{"formula": "orthorhombic ZnSiN2", "sg": "Pna2_1", "case": "-1% uniaxial strain parallel to [010]", "xc": "GGA-PBEsol", "unit-cell parameter a [Å]": 5.258, "b lattice parameter [Å]": 6.179, "length of lattice vector c [Å]": 5.038, "D_calc [g/cm^3]": 4.930, "⟨dNN⟩ [Å]": 1.811, "minimum first-shell distance around N [Å]": 1.739, "expt.": "ZnSiN2 (Pna21): a = 5.246, b = 6.28, c = 5.022 Å (powder XRD, on the paper's own axes)"}
{"formula": "Sb4Se3SI4", "sg": "Pm", "case": "+2% uniaxial strain parallel to [100]", "xc": "PBE0@PBE", "calculated energy band gap [eV]": 2.57}